* rhombohedral CH₆BF₄N₃ (space group R3m), at 4 GPa: r²SCAN+D3(BJ) volume 7.6 Å³/atom; vs experiment: CH6BF4N3 (R3m) at ambient pressure: volume = 9.73 Å³/atom (diffraction)
* monoclinic HfZrSeO₅ (space group Pm): optPBE-vdW volume 13.9 Å³/atom
* cubic PbHfO3 (space group Pm-3m): PET-OMAD-S (machine-learned potential) volume 13.9 Å³/atom; vs experiment: PbHfO3 (Pbam): volume = 13.97 Å³/atom (diffraction)
* orthorhombic CaIrPb₂ (space group Cmcm), +1% biaxial strain in the (001) plane: r2SCAN volume 24.4 Å³/atom
* monoclinic C₂F₆Zn (space group P2₁/c), at 2 GPa: HSE06+D3 volume 12.1 Å³/atom
* cubic ordered Zr₀.₅Ti₀.₅Ta₆W (space group Fm3̄), +3% uniaxial strain along [110]: r2SCAN volume 18.4 Å³/atom
* AgCu2Al4 (space group R-3m): HSE06 volume 16.9 Å³/atom
* KBe2BO3F2 (space group R32), started as R32: PBEsol volume 11.8 Å³/atom; vs experiment: volume = 11.78 Å³/atom (diffraction)
* hexagonal SrGa₂ (space group P6/mmm), +1.5% uniaxial strain along [1-100]: PBEsol+D3(BJ) volume 24.4 Å³/atom
* cubic CoCu₇ (space group Fm3̄m): PBEsol (remark: not the ground state) volume 11.2 Å³/atom
* P2O5 (space group C2/c): PBEsol volume 10.5 Å³/atom; vs experiment: P2O5 (Pnma): volume = 11.50 Å³/atom (233 K, diffraction)
* tetragonal TiMnSb (space group P4/nmm): N12 volume 16.4 Å³/atom
* IrCu3 (space group C2/m), -1% biaxial strain in the (001) plane: PBEsol volume 12.2 Å³/atom
* tetragonal PbGe₉ (space group I4̄m2): PBEsol volume 24.4 Å³/atom
* trigonal Pb₅CdSe₃Te₃ (space group P3m1), -4.5% biaxial strain in the (11-20) plane: GFN1-xTB (tight binding) volume 26.6 Å³/atom
* tetragonal LaMnIn₅ (space group P4/mmm), +0.5% biaxial strain in the (100) plane: PBEsol volume 23.8 Å³/atom